Calculated properties

InBa in Cmcm, #63 was studied in r2SCAN meta-GGA, where its volume equals 36 Å^3/atom.
Within r2SCAN meta-GGA, Ba2Sr2Au3 in I213 is found to have a volume of 34 Å^3/atom.
Within HSE06 hybrid DFT, Al2CTe in I-42d is found to have a volume of 19 Å^3/atom.
Within r2SCAN+rVV10, Ni2Li2C in P4/mmm, #123 is found to have a volume of 11 Å^3/atom.
Ti2MoSi6 in C222 was studied in r2SCAN meta-GGA, where its volume equals 14 Å^3/atom.
Within r2SCAN meta-GGA, Hf2ScN3 in P6_3mc, #186 is found to have a volume of 12 Å^3/atom.
In4CdCu in I422, #97 was studied in r2SCAN+rVV10, where its volume equals 22 Å^3/atom.
Within r2SCAN meta-GGA, Cu4Pd3Mn in Im-3m, #229 is found to have a volume of 13 Å^3/atom.
ZrTe4 in P4/mcc was studied in r2SCAN+rVV10, where its volume equals 32 Å^3/atom.
Within r2SCAN meta-GGA, Cu2NdSi2 in I4/mmm, #139 is found to have a volume of 16 Å^3/atom.
LuY7Cr8Te8O48 in P-1 was studied in r2SCAN+U, where its volume equals 12 Å^3/atom.
Within r2SCAN meta-GGA, CaNi3 in R-3m is found to have a volume of 14 Å^3/atom.
CrHoO4Cl in C2/m, #12 was studied in r2SCAN+rVV10, where its volume equals 16 Å^3/atom.
MgGeP2 in I-42d was studied in HSE06 hybrid DFT, where its volume equals 22 Å^3/atom.
Measurements on InLiF4 (Pbcn) find a volume of 11.54 Å³/atom (diffraction). InLiF4 in Pbcn, #60 was studied in HSE06 hybrid DFT, where its volume equals 12 Å^3/atom.
In the lab, MgTe (P63mc) shows a volume of 33.00 Å³/atom (diffraction). zinc-blende MgTe was studied in r2SCAN meta-GGA, where its volume equals 34 Å^3/atom.